formula; space group; case; method; volume per atom [Å³/atom]; observed
Ag2InSnSb2; R3m; -; rev-vdW-DF2; 27; -
β-cristobalite silicon dioxide; I-42d; +1% uniaxial strain along [110]; PET-MAD-S 1.6+D3(BJ) (machine-learned potential); 15; unstrained SiO2 (P3121): volume 12.58 Å³/atom (diffraction)